Simulation summary

EuGa (C2/m), (001) surface, 10.5 Å film by DFT (PBEsol) → mean distance to the nearest neighbour 2.902 Å, distance between the film's outermost nuclei 8.663 Å, shortest distance between two atoms 2.627 Å
CaMg8Pd4 (C2/m), Ag substituting for Pd, 1 in 8 by DFT (r2SCAN) → substitution energy 1.08 eV
USn$_{3}$ (Pm$\bar{3}$m) by r2SCAN+SOC (remark: not the ground state) → theoretical band gap 0.00 eV; vs experimental value: band gap 0 eV (a metal, no gap)
Ba2RhNi (R3m), neutral Ba vacancy (site 1 of 2), 28-atom cell, from the pure elements by r2SCAN+rVV10 (remark: doubtful: it includes the strain energy of another functional's geometry) → formation energy 2.81 eV
MgNi$_{4}$Zn (F$\bar{4}$3m), $\mathrm{Ga_{Zn}}$ defect, 1 in 4 by SCAN → density of states within about 0.4 eV of the Fermi level 0.919 states/eV per atom
actinium oxychloride (AcOCl) (P4/nmm), (1 0 0) surface plane, 8.4 Å film by hybrid DFT (HSE06) → electron affinity 1.20 eV
LaNi$_{2}$Ga (R$\bar{3}$m), (10$\bar{1}$0) surface plane, 12.0 Å film by DFT (r2SCAN) → surface energy 1.58 J/m2
cesium octahydrotriborate (CsB$_{3}$H$_{8}$) (Cmcm), neutral $\mathrm{H_{i}}$ defect, 72-atom cell by hybrid DFT (HSE06) → theoretical widest gap near the Fermi level 3.041 eV, theoretical gap between filled and empty levels 1.834 eV, net spin moment of the cell 1 μB, largest spin moment on one atom 0.148 μB
RuIr$_{3}$ (P4/mmm) by hybrid DFT (HSE06) → density of states within about 0.4 eV of the Fermi level 0.703 states/eV per atom
LaCoC (P42/mmc) by DFT-LDA → density of states within about 0.4 eV of the Fermi level 0.752 states/eV per atom
Y$_{2}$Pt$_{6}$P (C2/m), neutral $\mathrm{P_{i}}$ defect, 36-atom cell by HISS → density of states within about 0.4 eV of the Fermi level 0.305 states/eV per atom
cesium uranate (Cs$_{2}$UO$_{4}$) (I4/mmm), (1 0 0) surface plane, 4.4 Å film by r2SCAN+D3(BJ)-ATM → ionization energy 3.79 eV
K$_{2}$Sn$_{2}$S$_{5}$ (C2/c), $\mathrm{As_{S}}$ defect (site 1 of 3), 1 in 20 by r2SCAN+rVV10 (remark: doubtful: it includes the strain energy of another functional's geometry) → substitution energy 1.98 eV
Ba2TmCu3O6 (P4/mmm), (101) surface, 3.6 Å film by DFT (PBEsol) → work function 3.98 eV
Sc$_{2}$TiRh$_{3}$ (P4/mmm) by MACE-MPA-0 (machine-learned potential) → bulk modulus 144 GPa
PtAu$_{15}$ (P$\bar{6}$m2) by DFT (PBEsol) → density of states within about 0.4 eV of the Fermi level 0.326 states/eV per atom